Simulation summary

Formula & Symmetry & System & measured & Functional & Result \\
\hline
Zn3InAlO6 & R3m & - & - & DD-RSH-CAM with spin-orbit coupling & computed excess of the least direct gap over the band gap by DD-RSH-CAM 0.00 eV \\
GaInCu$_{2}$Te$_{4}$ & I$\bar{4}$, #82 & - & GaInCu2Te4 (alloy, I-42d): band gap = 1.27 eV (film, optical absorption) & hybrid DFT (HSE06) & computed least direct gap 1.16 eV; computed band gap with spin-orbit coupling 0.90 eV \\
FeMn$_{3}$Ge$_{2}$ & Amm2, #38 & - & - & DFT (r2SCAN) & formation energy -0.09 eV/atom \\
(112)-oriented Ga$_{2}$Fe$_{8}$Ge surface & C2/m, #12 & - & - & DFT (r2SCAN) & surface energy 1.83 J/m2 \\
Ca2BiF & P21/c & - & - & hybrid DFT (HSE06) & formation energy -2.14 eV/atom \\
SnFe$_{2}$S$_{4}$ & Pnma, #62 & - & - & DFT (r2SCAN) & computed band gap 0.39 eV \\
ZrPt & Cmcm & (131) surface & - & r2SCAN+rVV10 & surface energy 2.22 J/m2 \\
NaSr3 & Pm-3m & - & - & DFT (r2SCAN) & formation energy 0.05 eV/atom \\